We ran HSE06 on In3AlAs3Sb (Pm) and found that its ΔEf is -0.3 eV per atom. We ran vdW-DF2 on GaAl3N4 (P-43m) (+1.5% biaxial strain in the (001) plane) and found that its E_strain is 4.123 meV per atom and its mean biaxial stress (tension positive) is 3.913 GPa. We ran HSE06 on AuCuSb2Se4 (I-4) and found that its ΔEf is 0.0 eV per atom. We ran PBEsol on tetragonal CoMnZn4 (P4/mmm) (uniaxial strain ∥ [100]: -3%, transverse dimensions constant) (remark: without LO-TO splitting) and found that its highest Γ-point phonon frequency is 276 cm⁻¹. We ran r2SCAN on Cs2KInBr4 (P2/m) and found that its lattice constant a is 8.528 Å, its b-axis lattice constant is 4.914 Å, its lattice constant c is 8.535 Å, its ρ is 3.637 g/cm^3, its average nearest-neighbor distance is 3.417 Å and its interaxial angle β in the conventional cell is 109.3 deg. When hexagonal AsNaSn (P63mc) is calculated with PET-MAD-S 1.6+D3(BJ) (machine-learned potential), the elastic stiffness constant C44 is 21.27 GPa and the Hill-averaged Poisson ratio is 0.228. When trigonal ordered Ti0.4Zr0.6S0.8Se1.2 (P3m1) is calculated with r²SCAN+rVV10, the modulus of rigidity (Hill average) is 25.10 GPa, the VRH-averaged elastic modulus E is 61.31 GPa, the elastic stiffness constant C11 is 126.5 GPa, the elastic stiffness constant C12 is 27.52 GPa, the elastic stiffness constant C13 is 10.15 GPa and the elastic stiffness constant C33 is 39.00 GPa. When orthorhombic GeMoSiZr (Pmm2) is calculated with PBEsol, the average volume per atom is 17 A^3/atom. We ran PET-MAD-S 1.6 (machine-learned potential) on L12 Pt3Ti (Pm-3m) and found that its average volume per atom is 15 A^3/atom. In experiments on Pt3Ti (Pm-3m), the volume is 14.80 Å³/atom (diffraction). When trigonal S3SeSnV (P3m1) (fixed SnTaS3Se cell) is calculated with PBEsol+DMFT, the maximum long-time d-shell magnetic moment in the paramagnetic phase is 1.100 Bohr magnetons, the max. d-shell μ_inst is 1.975 Bohr magnetons and the quasiparticle mass renormalisation is 2.017. When Sc4AgAl3 (Pmmm) is calculated with HSE06, the frequency of the lowest Γ-point optical mode (negative values denote imaginary frequencies) is 21.81 cm⁻¹. We ran revTPSS on TaP (I41md) and found that its average volume per atom is 16 A^3/atom. We ran HSE06 on monoclinic BaSSe3Sr5Te2 (Cm) (-2.4% axial strain in the [100] direction) and found that its frequency of the lowest Γ-point optical mode (negative values denote imaginary frequencies) is 49.33 cm⁻¹. When trigonal C3SiTa8 (P-3m1) is calculated with HSE06, the computed band gap Eg is 0.0 eV. We ran PBEsol+DMFT on monoclinic Co3FePd2 (P2/m) (fixed FeCo3Ni2 cell) and found that its maximum long-time d-shell magnetic moment in the paramagnetic phase is 1.615 Bohr magnetons, its max. d-shell μ_inst is 2.285 Bohr magnetons and its quasiparticle mass renormalisation is 2.318. When rhombohedral ordered Mg0.2Zn0.8S (R3m) is calculated with rev-vdW-DF2 (remark: doubtful: it includes the strain energy of another functional's geometry), the ΔEf is -1.0 eV per atom. We ran r2SCAN on Zr2TaRu6Zn3 (Cmmm) and found that its density of states within about 0.4 eV of the Fermi energy is 0.767 states/eV per atom. When rhombohedral ordered CoPSe0.25S0.75 (R3) ((10-10) in-plane biaxial strain of -1.2%) is calculated with PBEsol, the E_strain is 4.552 meV per atom and the mean biaxial stress (tension positive) is -4.761 GPa. When rhombohedral H2PtSr (R-3m) is calculated with r2SCAN, the electron effective mass is 0.33 m₀. We ran WC on CaSnTe2 (P4/mmm) and found that its electron effective mass is 0.09 m₀. We ran r²SCAN+D3(BJ) on monoclinic BiSb3Se4Te2 (Pm) and found that its electron effective mass is 0.13 m₀. We ran rev-vdW-DF2 on rhombohedral ordered In0.5Ga0.5P0.5As0.5 (R3m) ((0001) in-plane biaxial strain of -1.5%) and found that its E_strain is 4.689 meV per atom and its mean biaxial stress (tension positive) is -2.049 GPa. We ran r2SCAN on CaLaPd2As2 (P-3m1) and found that its average volume per atom is 22 A^3/atom. When YBiO2I2 (P4mm) (+1% biaxial strain in the (001) plane) is calculated with rVV10 (remark: without LO-TO splitting), the highest Γ-point phonon frequency is 438 cm⁻¹.